O4 Ru1 [I-42m], 6 GPa
functional: rVV10
calculated bandgap energy: 1.72 eV

In5N3Sb2 [R-3m], on the lattice of In5N3As2
functional: DFT-LDA
calculated bandgap energy: 0.00 eV

Ag2 Cu2 Mg1 Sr1 [P-3m1]
functional: HSE06 hybrid DFT
calculated bandgap energy: 0.00 eV

Ca3 Cu2 Mg1 [P4/mmm], biaxially strained by +1% in the (100) plane
functional: PBEsol+D3(BJ)
calculated bandgap energy: 0.00 eV

delafossite PdCoO2, biaxially strained by +1.6% in the (10-10) plane, cell otherwise fixed
functional: r2SCAN+SOC
calculated bandgap energy: 0.00 eV
expt.: unstrained PdCoO2 (R-3m): band gap = 0 eV (a metal, no gap)

Al2 Ga1 N4 Sc1 [Cmmm], ε_[100] = +1.2%, uniaxial
functional: rSCAN
calculated bandgap energy: 2.58 eV

Cu1 Ir2 Mo1 [P4/mmm]
functional: DFT (PBEsol)
calculated bandgap energy: 0.00 eV

Cd1 Se1 Te1 Zn1 [Cc]
functional: TPSSh
calculated bandgap energy: 1.64 eV